Be3SiO4 [C222]; AFQMC on cohesion (with the RPA's size correction); cohesive energy by AFQMC: 5.93 eV per atom; share of the cohesive energy that comes from correlation: 27 %
fresnoite-type K<sub>2</sub>V<sub>3</sub>O<sub>8</sub>; HSE06; computed band gap: 3.12 eV [lab value: optical gap = 0.5 eV (in the basal plane, ab-plane reflectance with Kramers-Kronig analysis)]
Pt3C [P-3m1]; r²SCAN; net magnetic moment: 0.00 μB per atom
Ge<sub>3</sub>N<sub>4</sub> (germanium nitride) [Fddd]; HSE06; computed least direct gap: 3.26 eV; computed band gap with spin-orbit coupling: 3.26 eV
PaIr<sub>3</sub>B<sub>2</sub> [P6/mmm]; r²SCAN; lead of parallel spins over the best other order: -6 meV per magnetic atom
NaTlRhMo<sub>2</sub>O<sub>3</sub>(PO<sub>4</sub>)<sub>3</sub> [Pmn2<sub>1</sub>]; r²SCAN+U; bulk modulus: 130 GPa
NaGaAl<sub>2</sub>As<sub>2</sub>Se<sub>2</sub> [P-4m2]; r²SCAN; bulk modulus: 51 GPa
CdIn2SnAs4 [I-4], (211) surface; r²SCAN+rVV10; surface energy: 0.72 J/m²
KSrGd<sub>2</sub>Y<sub>3</sub>O<sub>5</sub>Cl<sub>6</sub> [Cm]; HSE06; formation energy: -2.92 eV per atom
Sr<sub>3</sub>Nb<sub>2</sub>CS<sub>4</sub> [P2/c]; r²SCAN+rVV10; volume: 22.5 Å³ per atom
In<sub>2</sub>GeSe<sub>2</sub> [R3m]; r²SCAN+rVV10; formation energy: -0.37 eV per atom
YRhTiO<sub>5</sub> [C2/c]; r²SCAN; density: 5.35 g/cm³; energy above competing phases: 143 meV/atom; cohesive energy: 6.21 eV/atom
Ti<sub>5</sub>SnTe<sub>3</sub> [Cm]; PBEsol; density: 6.63 g/cm³; energy above competing phases: 85 meV/atom; states at Fermi level: 0.93 per eV per atom
Ti<sub>4</sub>Cu<sub>11</sub>Zn [Pm-3m]; r²SCAN; net magnetic moment: 0.00 μB per atom
Th<sub>5</sub>CdAs<sub>4</sub> [R-3m]; r²SCAN+rVV10; net magnetic moment: 0.00 μB per atom
Sc<sub>4</sub>TcRuCdAl [P4/mmm]; r²SCAN; bulk modulus: 105 GPa